DFT results

La2RhSe [R-3m, No. 166] by DFT (r2SCAN) => lattice constant a 4.183 Å, lattice constant c 22.00 Å, density 6.870 g/cm³, mean distance to the nearest neighbour 2.981 Å, shortest distance between two atoms 2.927 Å
Mg4Zn3O7 [Imm2], N substituting for O (site 4 of 7), 2.86% N by DFT (r2SCAN) => lattice constant a 3.002 Å, lattice constant b 4.220 Å, lattice constant c 20.99 Å, mean distance from the doped site to its 6 nearest neighbours 2.108 Å, change in volume per atom 0.136 %
Na2TlNbO4 [I-42m, No. 121], Sn replacing Nb, 1 in every 4 substituted by DFT (r2SCAN) => lattice constant a 5.812 Å, lattice constant c 7.732 Å, mean distance from the doped site to its 4 nearest neighbours 1.977 Å, change in volume per atom -0.615 %
MgHg2SSe2 [Cmc2_1, No. 36] by DFT (r2SCAN) => lattice constant a 12.76 Å, lattice constant b 7.345 Å, lattice constant c 6.944 Å
titanium trialuminide (TiAl3) [I4/mmm, No. 139], Re replacing Ti (site 1 of 2), doped with 12.5% rhenium by DFT (r2SCAN) => lattice constant a 3.842 Å, lattice constant c 33.37 Å, mean distance from the doped site to its 12 nearest neighbours 2.771 Å, change in volume per atom -1.128 %
A15 Nb3Pt [Pm-3n], Pb substituting for Nb, 1 in 24 by DFT (r2SCAN) => lattice constant a 5.189 Å, mean distance from the doped site to its 14 nearest neighbours 3.063 Å, change in volume per atom 1.013 %
HgGeTe [P3m1, No. 156], Ga replacing Hg, doped with 16.7% gallium by r2SCAN+rVV10 => lattice constant a 4.102 Å, lattice constant c 5.373 Å, mean distance from the doped site to its 6 nearest neighbours 2.944 Å, change in volume per atom -3.415 %
Nb2SC MAX phase [P6_3/mmc, No. 194] by DFT (PBEsol) => lattice constant a 3.270 Å, lattice constant c 11.56 Å [experiment: a = 3.299 Å (293 K, powder XRD)]
CsPbCl2Br [Cmmm, No. 65], Tl replacing Pb, 1 in every 6 substituted by DFT (r2SCAN) => lattice constant a 11.02 Å, lattice constant b 11.07 Å, lattice constant c 5.998 Å, mean distance from the doped site to its 6 nearest neighbours 2.897 Å, change in volume per atom -0.773 %
ordered In0.5Ga0.5P0.25As0.75 [Pm, No. 6], Mg replacing Ga (next to 3 As and 1 P), doped with 12.5% magnesium by DFT (r2SCAN) => lattice constant a 5.848 Å, lattice constant b 4.117 Å, lattice constant c 8.302 Å, mean distance from the doped site to its 4 nearest neighbours 2.555 Å, change in volume per atom 0.893 %
Ca4AlSn3 [C2/c, No. 15] by DFT (r2SCAN) => lattice constant a 13.56 Å, lattice constant b 12.17 Å, lattice constant c 5.980 Å
Sr2VPO7 [Cm, No. 8] by DFT (r2SCAN) => lattice constant a 7.415 Å, lattice constant b 9.677 Å, lattice constant c 4.862 Å